The (10-10) surface of 6H-ZnS (space group P63mc) (4.4 Å film) was studied in PBE, where its mean nearest-neighbour distance equals 2.199 angstrom, its film thickness measured between the outermost atomic centers equals 3.959 angstrom and its smallest interatomic separation equals 2.085 angstrom.

bismuth selenoiodide(010) (space group Pnma, No. 62) (6.3 Å thin film) was studied in HSE06, where its theoretical minimum direct energy gap equals 2.133 eV. Measurements on BiSeI (Pnma) find a smallest direct gap of 1.39 eV (film, room-temperature photoluminescence peak).